Calculated properties

DFT (LDA) run on KTi₂CP in P4mm, #99 (remark: doubtful) finished: density of states within about 0.2 eV of the Fermi energy = 0.321 states/eV per atom
revPBE+D3(BJ) run on stannite-type CZGeSe, at p = 4 GPa finished: theoretical VBM–CBM gap = 0.00 eV [lab value: Cu2ZnGeSe4 (phase not stated) at ambient pressure: band gap 1.63 eV (direct)]
DFT-PBEsol run on tungsten(IV) oxide, isolated sheet finished: E_vac − E_CBM = 4.91 eV
DFT-r2SCAN run on WMoS₂Te₂, isolated sheet, biaxial in-plane strain ε = +3% finished: average nearest-neighbor distance ⟨dNN⟩ = 2.523 angstrom, thickness d from the bottommost to the topmost atom = 3.569 angstrom, min. Mo–1NN distance = 2.459 angstrom, longest center-to-vertex distance in the Mo coordination polyhedron = 2.758 angstrom
HSE06@PBE run on ordered Sn₀.₁₂₅Si₀.₈₇₅C in Pm, #6, +4.5% shear deformation between [010] and [100] finished: theoretical VBM–CBM gap = 2.15 eV
DFT-PBEsol run on Mn₂PtPd in Pmmm, #47, uniaxially strained by +3.6% along [100] finished: length of lattice vector a = 2.855 angstrom, b-axis lattice constant = 3.569 angstrom, c = 5.552 angstrom, ρ = 12.07 g/cm^3, average nearest-neighbor distance ⟨dNN⟩ = 2.672 angstrom, min. Pt–1NN distance = 2.669 angstrom
DFT-PBE run on BaSrHgAs2 in P3m1 finished: bulk modulus B0 = 34 GPa
DFT-PBE run on CsRbSn2Cl6 in P4/mmm finished: cell volume per atom = 35.9 Å³ per atom
PBE+U run on Na2LiCrF6 in Fm-3m finished: net spin moment = 0.30 Bohr magnetons per atom
HSE06@PBE run on dicesium mercury tetrabromide in P2₁, #4, at the lattice parameters of Cs₂HgI₄ finished: theoretical lowest direct bandgap = 3.942 eV
vdW-DF-cx run on NbWSe₄ in P6̄m2, #187 finished: density of states within about 0.2 eV of the Fermi energy = 0.468 states/eV per atom
DFT-PBE run on TaNb₂N₃ in Cmcm, #63, 44% unlike-species pairs, Cmcm ordering finished: cell volume per atom = 10.7 Å³ per atom
GFN1-xTB (tight binding) run on ordered Sn₀.₁₂₅Ge₀.₈₇₅ in Amm2, #38, uniaxially strained by +1% along [100] finished: density of states within about 0.2 eV of the Fermi energy = 0.033 states/eV per atom, E_strain = 0.633 meV/atom, applied uniaxial stress (σ > 0 for tension) = 0.740 GPa
DFT-PBEsol run on LiSbS3 in R3c finished: harmonic average of the effective mass of holes over crystal directions = 0.737 m_e
DFT-PBE run on GeSi₂ in Cm, #8, uniaxially strained by +1% along [100] finished: theoretical lowest direct bandgap = 0.526 eV
DFT-PBE run on W₃GeSi₅ in Cm, #8 finished: min. Si–1NN distance = 2.599 angstrom, longest center-to-vertex distance in the Si coordination polyhedron = 2.692 angstrom
CHGNet 0.3.0+D3(BJ) (machine-learned potential) run on Ba₂CaWS₆ in I4/m, #87, biaxial ε∥ = +1%, (100) plane finished: E_strain = 0.703 meV/atom, average in-plane stress (tensile positive) = 0.461 GPa
PET-OMat-S (machine-learned potential) run on Co₃Cu₄ in R3̄m, #166, ε_biax = +3% in the (0001) plane, all other strains zero finished: E_strain = 23.68 meV/atom, average in-plane stress (tensile positive) = 10.40 GPa
DFT (LDA) run on WZrS2Te2 in P-6m2, +1.5% biaxial strain in the (0001) plane finished: density of states within about 0.2 eV of the Fermi energy = 0.403 states/eV per atom
PBE+U run on RbCoW₂O₈ in C2/m, #12 finished: length of lattice vector a = 9.989 angstrom, b-axis lattice constant = 5.802 angstrom, c = 7.776 angstrom, β (conventional cell) = 91.50 degrees
SevenNet-0 (machine-learned potential) run on SrCaHf₂O₆ in Pmm2, #25 finished: ΔEf = -3.35 eV atom⁻¹
MACE-MPA-0 (machine-learned potential) run on MnFe₂Si in R3̄m, #166, biaxial ε∥ = +0.75%, (112̄0) plane finished: cell volume per atom = 11.0 Å³ per atom [lab value: unstrained MnFe2Si (Fm-3m): volume 10.92 Å³/atom (diffraction)]
DFT-PBEsol run on ordered Zr₀.₂₅Ti₀.₇₅O₂ in C222, #21 finished: electron band mass = 0.66 m_e
PBE0 run on Li₂VNbO₆ in R3̄, #148, at the lattice parameters of Li₂TaNbO₆ (remark: doubtful: a control may not isolate what it is meant to, or may not be quite as described) finished: theoretical VBM–CBM gap = 3.07 eV
PBE+D2 run on CuPt-ordered Ga₀.₅Al₀.₅As in R3m, #160 finished: theoretical lowest direct bandgap = 0.873 eV
DFT-HSE06 run on manganite (HMnO₂), at p = 4 GPa finished: theoretical lowest direct bandgap = 3.219 eV, largest atomic spin magnetic moment = 3.748 Bohr magnetons
DFT-PBE run on K₃Mn₂Tl in Cmce, #64 finished: cell volume per atom = 39.8 Å³ per atom
DFT-r2SCAN run on Ruddlesden-Popper Sr2HfO4 in I4/mmm finished: theoretical VBM–CBM gap = 4.29 eV
DFT-PBE run on h-tungstia in P6/mmm, #191 finished: cell volume per atom = 15.4 Å³ per atom [lab value: volume 14.99 Å³/atom (diffraction)]
DFT-PBEsol run on TaW in P4/mmm, #123 finished: density of states within about 0.2 eV of the Fermi energy = 0.712 states/eV per atom, average vF = 6.663 10⁵ m/s
DFT-PBE run on TiMoCoPt in F4̄3m, #216 (remark: not the ground state) finished: lowest zone-center optical phonon frequency (negative if imaginary) = 143.4 cm-1
DFT-PBEsol run on delafossite PdCoO₂ in R3̄m, #166 finished: average vF = 4.137 10⁵ m/s